GAM predicts that the (110) face of Pb3Sn2S3Se2 in I4mm, No. 107 (11.8 Å film) (remark: doubtful: it includes the strain energy of another functional's geometry) has a surface energy σ of 0.03 J m⁻².
r²SCAN gives In4Ga3P6As in R3m, No. 160 a lattice parameter a of 4.056 Å and a unit-cell edge length c of 69.97 Å.
SG4 predicts that a Sb substitutional on Se (Sb_Se) (site 5 of 7) in W3MoSe7Te in Pm, No. 6 (1 in 28) (remark: doubtful: it includes the strain energy of another functional's geometry) has an energy of substitution of 2.17 eV.
PBEsol predicts that the (010) face of Au3GeSb in P-1, No. 2 (6.2 Å film) has a surface energy σ of 0.49 J m⁻².
r²SCAN gives a Hf substitutional on Ti (Hf_Ti) (site 6 of 6) in Ti2CN in P3m1, No. 156 (1 in 24) a density of states N(E) averaged over approximately EF ± 0.4 eV of 0.304 states/eV per atom.
HSEsol predicts that Ba6S5Te in C2/m, No. 12 has a calculated maximum bandgap in the neighbourhood of the Fermi energy of 2.713 eV and a calculated gap between the highest occupied and lowest unoccupied levels of 2.713 eV.
HSE06 gives zinc-blende LiCl a calculated maximum bandgap in the neighbourhood of the Fermi energy of 7.390 eV and a calculated gap between the highest occupied and lowest unoccupied levels of 7.390 eV. When LiCl (NaCl structure, Fm-3m) is measured, the band gap is 9.4 eV.
optPBE-vdW predicts that a Nb substitutional on Ge (Nb_Ge) in LiNbO3-type ZnGeO3 in R3c, No. 161 (1 in 8) has a total spin magnetic moment of the cell of 0.921 Bohr magnetons and a highest spin magnetic moment among all atomic sites of 0.547 Bohr magnetons.
PBEsol predicts that an In substitutional on Bi (In_Bi) in La3CoBi in R-3m, No. 166 (1 in 7) has a density of states N(E) averaged over approximately EF ± 0.4 eV of 0.861 states/eV per atom.
B1WC gives Ge substituting for C in MgSnC2O6 in R-3 (1 in 14) a calculated maximum bandgap in the neighbourhood of the Fermi energy of 4.742 eV and a calculated gap between the highest occupied and lowest unoccupied levels of 4.742 eV.
optB88-vdW gives a Rh substitutional on Zr (Rh_Zr) in ZrTiSe4 in P2/m, No. 10 (1 in 4) (remark: doubtful: it includes the strain energy of another functional's geometry) an energy of substitution of 3.36 eV.
PBEsol predicts that the (10-11) surface of BaAl2Ti2O8 in P-3 (12.3 Å film) has a CBM depth below vacuum of 2.30 eV.
HSE06 predicts that the (0001) face of Ni3AuBi8 in R-3, No. 148 (3.7 Å film) (remark: doubtful) has a density of states N(E) averaged over approximately EF ± 0.2 eV of 0.368 states/eV per atom.
MEAM (force field) gives the (11-20) face of CoPd3 in R-3m, No. 166 (4.0 Å film) a surface energy σ of 1.80 J m⁻².
SOGGA predicts that NaSrAs in F-43m, No. 216 has a V/N of 30.2 Å³ per atom. When NaSrAs (P-62m) is measured, the volume is 27.04 Å³/atom (diffraction).
r²SCAN gives a neutral Rb vacancy in RbHS in Cmcm (24-atom cell, from the pure elements) a defect formation energy of 4.08 eV.